Compound; Symmetry; System; Method; Remark; Result; observed
N2H4* dissociation to 2 NH2* on Ru(0001) pre-covered with 11.8 O atoms/nm²; -; 1.02 nm² of surface per periodic cell; optB88-vdW//rev-vdW-DF2; "the same calculation in rev-vdW-DF2 missed its lab check on clean surfaces' barriers; the layer rearranges into a higher form than its reference, and a lower one may exist"; "activation energy from the adsorbed reactant 0.96 eV; reverse reaction barrier with respect to separately adsorbed products 1.74 eV; E_TS(covered) − E_TS(clean), both relative to the gas phase 0.90 eV"; -
gas-phase dissociative electron attachment e⁻ + Hmmp → CH3OCHC(CH3)2OH⁻ + H; -; parent molecule: 1-methoxy-2-methyl-2-propanol; PBE0-D3(BJ)//ωB97X-D3(BJ); not checked against measurements; thermochemical onset at 0 K 3.73 eV; -
untwisted double-layer WSe2 with staggered AbA BcB stacking order; -; bottom-up stacking notation, uppercase anions; rev-vdW-DF2; "not checked against measurements; sensitive to the choice of valence shells"; vertical distance between the nearest atomic planes of adjacent layers 3.184 Å; -
gas-phase dissociative ionization e⁻ + InHMe2 → InMe2 + H⁺ + 2 e⁻; -; -; B2GP-PLYP-D3(BJ)//ωB97X-D3(BJ); not checked against measurements; thermochemical onset at 0 K 16.49 eV; -
amorphous SiO2 with 4.1 OH per nm²; -; C atom (bonded to H, O and 2 C) of intact adsorbed AlMe2(OiPr), coverage 0.69 per nm²; r2SCAN+rVV10; "one small patch, and a learned potential made the glass; the surface is metastable, as it has a lower form; at best metastable, as a reacted form is lower"; "bonded C–H distance 1.10 Å; bonded C–O distance 1.48 Å; bonded C–C distance 1.51 Å; z coordinate relative to the highest non-hydrogen atom of the slab without adsorbate 1.2 Å"; -
(110) surface of molybdenum with a 2×1 superstructure of oxygen in threefold hollows at half-monolayer coverage; -; O atom (bonded to C and Al, and to 2 Mo of the surface) of intact adsorbed AlMe2(OiPr), at a coverage of 0.89/nm²; PBEsol ΔSCF on r2SCAN+rVV10 geometries; "its lab check passed, but had no case like this; at best metastable, as a reacted form is lower"; O 1s binding energy (referenced to the Fermi level, calibrated to one measured line) 531.84 eV; -
isolated system of one neutral carbon atom and one neutral cadmium atom; -; lowest-energy state found, with respect to the isolated atoms; scalar-relativistic PBE0; not checked against measurements; "energy relative to the separated atoms at R = 0.45 Å 821.5 eV; energy relative to the separated atoms at R = 0.5 Å 616.1 eV; energy relative to the separated atoms at R = 0.6 Å 346.2 eV; energy relative to the separated atoms at R = 0.7 Å 197.1 eV; energy relative to the separated atoms at R = 0.8 Å 116.3 eV; energy relative to the separated atoms at R = 0.9 Å 71.28 eV"; -
TiN(100) surface carrying 16.8 adsorbed bromine atoms per nm², with no adsorbates beforehand; -; simulation cell with a 0.71 nm² cross-section parallel to the surface; r2SCAN+rVV10; "a rebuilt layer, which a real surface needn't reach; the slab may be too thin"; "average Bader atomic charge before the modification, for lifted surface Ti bonded to 4 of the added Br 1.84 e; ⟨q_Bader⟩ after modification, lifted surface Ti bonded to 4 added Br 1.98 e; ⟨d(Ti–N)⟩ before modification (unbroken back bonds, lifted surface Ti bound to 4 added Br) 2.117 Å; average post-modification Ti–N bond distance over the unbroken backbonds of lifted surface Ti coordinated to 4 added Br 1.888 Å"; -
bare (010) face of beta-phase Ga2O3; -; ligand transfer O* + SO2Cl2 → O-SO2Cl* + Cl*, which hands Cl to a top Ga atom (originally bonded to 3 O), simulation cell with a 1.37 nm² cross-section parallel to the surface; transition-state theory on HSE06-D3(BJ)//r2SCAN+rVV10; "not checked against measurements; the surface is metastable, as it has a lower form"; "base-10 logarithm of the forward rate per unoccupied site in s⁻¹, from the gas at 1 Torr, 350 °C 4.1; log10 of the kinetic constant in s⁻¹ for the adsorbed molecule passing over the barrier at 150 °C 6.3; log10 of the kinetic constant in s⁻¹ for the adsorbed molecule passing over the barrier at 250 °C 7.4; log10 of the kinetic constant in s⁻¹ for the adsorbed molecule passing over the barrier at 350 °C 8.1"; -
gas-phase reaction La(mmp)3 → La(mmp)2 + mmp; -; mmp: 1-methoxy-2-methyl-2-propoxo; ωB97M(2)//PBE0-D3(BJ); "not checked against measurements; the functionals disagree widely"; BDE at 298 K 524.3 kJ mol⁻¹; -
4H polytype of SiC (P6₃mc) with aluminum substituted for 6.25% of its carbon atoms (3.0×10²¹ dopants per cm³); -; periodic neutral impurity centers of 3m symmetry, hexagonal site with a first shell of 4 Si, pristine r2SCAN lattice vectors, non-SOC calculation; HSE06 on r2SCAN geometries; "not checked against measurements; another form is close in energy, and other methods may prefer it"; "doping-induced shift of the lowest level of the split valence band edge (majority spin) -0.294 eV; weight of the valence band maximum (VBM) state in its lowest split level, majority spin 69 %; doping-induced shift of the second-lowest level of the split valence band edge (majority spin) 2.493 eV; spectral weight of the second-lowest VBM-derived level (majority spin) 16 %"; -
amorphous InGaZnO4; -; "O atom (bonded to 2 In and 2 Ga; to 1 In and 2 Ga without the defect; 3.16 Å from the defect) at interstitial H (charge -1; as a hydroxyl; nearest metals In at 2.4 Å, Zn at 2.5 Å, Ga at 2.6 Å, Zn at 2.9 Å and In at 3.0 Å)"; DFT-r2SCAN; "not checked against measurements; a learned potential made the glass; the structure isn't a minimum in HSE06; it may ionize in a larger cell; metals trap two of the electrons, and in HSE06 such forms are almost never as stable as charge +1; without the cell's charged background, about 0.2 eV higher per unit of positive charge; with the core hole its sign may differ"; "initial-state chemical shift of the O 1s binding energy from its mean in the defect-free film 0.02 eV; initial-state O 1s core-level binding energy shift relative to the same atom in the defect-free structure 0.25 eV"; -
reactant complex for gas-phase oxidative addition of HCl to RhCl(CO) to give RhHCl2(CO); -; triplet electronic state; ωB97X-D3(BJ); -; "relative entropy at 298 K and 1 bar (vs. separated reactants) -107.2 J/(mol K); Hirshfeld group charge Q of the atoms originating from the first reactant -0.05 e; sum of atomic spin populations over the first reactant 1.93"; -
AlHCl2(a) → AlHCl(a) + Cl(a) on IrAl(110)-Al/Ir; -; -; r2SCAN+rVV10//rev-vdW-DF2; "this method puts whole depositions too far uphill; a bond is so stretched that an adsorbate may be little more than its pieces"; reaction energy relative to isolated adsorbed species, without coadsorbate interactions 0.21 eV; -
wurtzite AlN; #186; Al-site Ba; r2SCAN with HSE06 band edges; "a further charge may be stable; this method missed its lab check"; "highest stable defect charge state 2 e; lowest stable charge state -1 e"; -
Cu; Fm-3m; free-standing 0.62 nm thick (111) film, 3 atomic layers, with 9 N atoms/nm² adsorbed in an ordered layer on the top face; DFT-r2SCAN; the adsorbed layer is unstable against desorbing as molecules; "optimized spacing between layers 1 and 2, counted from the top surface 2.094 Å; optimized spacing between layers 2 and 3, counted from the top surface 2.032 Å"; -
Heusler AlZrNi2; -; -; DFT-PBEsol; the lattice has imaginary phonons at 295 K in one or more functionals; unit-cell edge length a 6.0559 Å; a = 6.12 Å
gas-phase ion-pair formation e⁻ + 4-FC6H4NH2 → C6H5FN⁺ (SMILES [NH]c1ccc(F)cc1) + H⁻ + e⁻; -; parent molecule: 4-fluoroaniline; B2GP-PLYP-D3(BJ)//ωB97X-D3(BJ); not checked against measurements; thermochemical onset at 0 K 11.12 eV; -
gas-phase reaction GaH3 + HF → GaH2F + H2; -; -; transition-state theory on PBE0-D3(BJ); "not checked against measurements; the barrier from the reactants' complex may be much higher"; "common logarithm of the pseudo-unimolecular rate constant in s⁻¹ at 200 °C with the co-reactant at 100 Pa 2.5; common logarithm of the pseudo-unimolecular rate constant in s⁻¹ at 300 °C with the co-reactant at 100 Pa 2.7; common logarithm of the pseudo-unimolecular rate constant in s⁻¹ at 400 °C with the co-reactant at 100 Pa 2.9"; -
gas-phase reaction WF6 + CH3OH → W(CH3O)F5 + HF; -; -; ωB97M-V//ωB97X-D3(BJ); this method missed its lab check on activation energies; enthalpy barrier at 298 K with respect to the free reactants on the singlet potential energy surface 53.2 kJ mol⁻¹; -
breithauptite (NiSb); P63/mmc; r2SCAN structure; DFT-HSE06; -; ⟨v_F⟩ 11.0 ×10⁵ m/s; -
reaction tmeda* → CH3N(CH2)CH2CH2N(CH3)CH3* + H* on Al/Ni-terminated NiAl(110); -; tmeda: tetramethylethylenediamine; harmonic transition-state theory on rev-vdW-DF2; this method missed its lab check on barriers; "log10 of the forward rate constant in s⁻¹ at 200 °C 0.7; log10 of the forward rate constant in s⁻¹ at 300 °C 2.9; log10 of the forward rate constant in s⁻¹ at 400 °C 4.4; log₁₀(k_−1/s⁻¹), reverse step, per site with θ = 1 for each reacting adsorbate, T = 300 °C 5.5; common logarithm of the reaction probability per molecule striking the surface from the gas at 300 °C -4.1"; -
W (110), bare; -; "HfI4 adsorbed on a full inhibitor layer of (dimethylamino)trimethylsilane (bound by SiMe3(NMe2) → SiC5H14N* + ½ H2; 2.0 per nm²), cell footprint 1.48 nm²"; transition-state theory on optB88-vdW//r2SCAN+rVV10; "not checked against measurements; it binds more strongly between the inhibitors; with estimated vibrations"; "log10 k_des (k_des in s⁻¹) for desorption of the intact molecule at 150 °C 11.6; log10 k_des (k_des in s⁻¹) for desorption of the intact molecule at 250 °C 12.8"; -
Co(CO)2(NH3)⁺ + NO + 2e⁻ channel in electron ionization of gas-phase Co(CO)2(NO)(NH3); -; -; ωB97M-V//ωB97X-D3(BJ); "not checked against measurements; spin-contaminated"; thermochemical onset at 0 K 7.37 eV; -